Calculated properties

We ran r2SCAN+rVV10 on CuAsS2 [Pnma] and found that its energy above the convex hull is 47 meV/atom, its E_coh per atom is 3.57 eV/atom and its ρ_calc is 4.45 g/cc.
When the (10-11) surface of YZn5 [P6/mmm] (terminated by Zn over Zn and Zn) is calculated with r2SCAN, the work function Φ is 4.18 eV.
When an oxygen self-interstitial (O(i)) in Al2Si2O7 [C2/c] (in the growth that favours it most) is calculated with r2SCAN with HSE06 band edges, the defect formation energy at mid-gap is 2.72 eV.
When the (01-1) surface of Ba2UO2(PO4)2 [P-1] (ending in O over 2 O) is calculated with r2SCAN, the ESS − EV (filled surface states) is 0.14 eV and the average surface stress (fxx + fyy)/2 (positive in tension) is 0.6 N/m.
We ran r2SCAN on the (110) surface of SrSnF6 [Fm-3m] (terminated by 2 F over SrSnF2, from the bulk band edges) and found that its ionisation energy is 10.12 eV.
When a missing sulfur atom (v(S)) in InPS4 [I-4] is calculated with r2SCAN with HSE06 band edges (remark: further charges may be stable), the number of unpaired electrons in the +2 charge state is 0.00, the number of unpaired electrons in the 0 charge state is 0.00, the number of unpaired electrons in the -1 charge state is 1 and the number of unpaired electrons in the -2 charge state is 0.00.
When the (001) surface of LaNb2N3 [Immm] (terminated by a half layer of LaN over NbN) is calculated with r2SCAN, the work function Φ is 2.20 eV.
When Ti on Nb's site in Sr4AlNbO8 [P21/c] is calculated with HSE06, the trap level Et − Ev (-/+) is 1.20 eV and the trap depth Ec − Et (-/+) is 3.40 eV.
When the (10-10) surface of TiAs [P63/mmc] (terminated by As (out of Ti2As) over 2 Ti (out of Ti2As) and 2 As) is calculated with r2SCAN, the specific surface energy is 1.16 J m-2.
When CaTi8S16 [P-3m1] is calculated with r2SCAN+rVV10, the exfoliation energy is 23.8 meV Å⁻², the exfoliation energy E_exf is 38 meV/atom, the single-layer electronic density of states at the Fermi energy is 0.45 per eV per atom, the monolayer work function is 5.60 eV and the layer thickness between outermost atomic planes is 9.65 Å.
In experiments on Ba3V2O8 (R-3m), the volume is 15.79 Å³/atom (diffraction). We ran r2SCAN on Ba3V2O8 [R-3m] and found that its atomic volume is 15.9 Å^3/atom.
When the (011) surface of La3SnN2 [Pmmn] (ending in Sn over La2N) is calculated with r2SCAN+rVV10, the average surface stress (fxx + fyy)/2 (positive in tension) is 0.9 N/m.
When the (12-2) surface of Cu3Nb2O8 [P-1] (ending in CuO3 over CuNb2O2) is calculated with r2SCAN, the specific surface energy is 0.99 J m-2.
We ran r2SCAN+rVV10 on the (010) surface of LiBH4·H2O [P21/c] (ending in 2 H over O) and found that its ESS − EV (filled surface states) is 0.13 eV and its average surface stress (fxx + fyy)/2 (positive in tension) is 0.1 N/m.
When the (100) surface of Ag3BiSe4 [C2/m] (terminated by AgBiSe2 over Se) is calculated with r2SCAN, the work function Φ is 4.77 eV.
When F on O's site in AgBi3O2(PO4)2 [P1] (site 1a at 0.82 0.35 0.01) is calculated with r2SCAN with HSE06 band edges, the free-to-bound emission linewidth at 300 K (hole capture in charge state 0) is 0.68 eV.
When silicon interstitial migration in zinc blende CdTe (neutral charge state) is calculated with r2SCAN, the migration energy (Em) for three-dimensional transport is 0.49 eV.
We ran r2SCAN with HSE06 band edges on interstitial H in FeSi-type RuSi [P213] (in the growth that favours it most) (remark: further charges may be stable) and found that its formation energy at the VBM for charge state +1 is 1.11 eV.
When O on N's site next to interstitial H in Si2N2O [Cmc21] is calculated with HSE06 (remark: the host may rearrange around O_N–H_i(-2)), the net magnetic moment of the defect with charge -2 is 0 μB.
We ran r2SCAN on the (11-23) surface of huntite-type YSc3(BO3)4 (terminated by a half layer of O over a half layer of Sc, B, 2 O, 2 O (out of 3 O), a half layer of B, Sc, 2 O, 2 O and B, from the bulk band edges) and found that its ionisation energy is 7.06 eV.
We ran r2SCAN+rVV10 with HSE06 band edges on Al on Zn's site in MgZnSe2 [P-4m2] (in the growth that favours it most) (remark: further charges may be stable) and found that its formation energy at the VBM for charge state +1 is -1.88 eV, its formation energy at the VBM for charge state 0 is 1.02 eV and its formation energy at the VBM for charge state -1 is 4.57 eV.
When a missing calcium atom (v(Ca)) in CaAl2SiO6 [Cc] is calculated with r2SCAN with HSE06 band edges, the number of unpaired electrons in the -1 charge state is 1 and the number of unpaired electrons in the -2 charge state is 0.00.
When the (101) surface of Pr2BiO2 [I4/mmm] (terminated by a half layer of Bi over O) is calculated with r2SCAN, the average surface stress (fxx + fyy)/2 (positive in tension) is 0.5 N/m.
We ran r2SCAN+rVV10 on the (001) surface of BeCdSn2As4 [I-4] (ending in half a plane of CdSn over 2 As, from the bulk band edges) and found that its CBM depth below vacuum is 3.86 eV.